crystal & symmetry & system & method & remark & result & measured \\
\hline
MgHg$_{2}$Te$_{3}$ & P3m1 & - & GGA-PBEsol & doubtful: the gap is so narrow that the bands may be inverted & harmonic mean of the directional hole effective masses 0.090 m₀ & - \\
NaH$_{2}$AlCO$_{5}$ & Imma & - & DFT-LDA & - & enthalpy of formation -2.17 eV/atom & formation enthalpy -1964 kJ/mol (dawsonite, 298.15 K) \\
Si4GeSn3 & Cmm2 & - & GFN1-xTB (tight binding) & without LO-TO splitting & highest Γ-point phonon frequency 461 cm^-1 & - \\
HfSe$_{2}$ & P6$_{3}$/mmc & - & PBE+D3(BJ) & doubtful & density of states N(E) averaged over approximately E$_{F}$ ± 0.2 eV 0.160 states/eV per atom & - \\
gadolinium orthoferrite & Pm-3m & pressure: 20 GPa & r²SCAN & - & calculated band gap 0.00 eV & GdFeO3 (Pnma) at ambient pressure: band gap 2.18 eV (powder, UV-vis diffuse reflectance) \\
ZnMnSb$_{2}$ & P4/nmm & - & AM05 & not the ground state & total magnetic moment per atom 0.00 μ_B/atom & - \\
MgZn$_{5}$O$_{6}$ & P3m1 & -2% axial strain in the [1-100] direction & r²SCAN & - & unit-cell parameter a 3.206 Å; c-axis length 15.68 Å; crystal density 5.245 g cm⁻³; mean distance to the closest neighbouring atom 1.969 Å; shortest center-to-vertex distance in the O coordination polyhedron 1.954 Å; longest center-to-vertex distance in the O coordination polyhedron 1.983 Å & - \\
Ni$_{4}$PtGe & P-6m2 & - & MACE-MPA-0 (machine-learned potential) & - & enthalpy of formation -0.10 eV/atom & - \\
YInGa$_{2}$O$_{6}$ & R3 & (10-10) in-plane biaxial strain of +3%, no out-of-plane cell relaxation & GGA-PBEsol & - & calculated minimum direct band gap 1.866 eV & - \\
MgPbPt6O8 & Pm-3 & - & MACE-MPA-0 (machine-learned potential) & - & shear modulus (VRH average) 61.23 GPa; Young's modulus E in the Hill approximation 165.3 GPa; elastic tensor component C$_{11}$ 268.1 GPa; elastic tensor component C$_{12}$ 142.0 GPa; elastic tensor component C$_{44}$ 60.05 GPa & - \\
TiSnS3Se & P3m1 & - & HSE & - & calculated minimum direct band gap 0.961 eV & - \\
Mn$_{4}$Co$_{3}$O$_{8}$ & C2/m & - & PBE+U & - & largest on-site spin moment 4.570 μB & - \\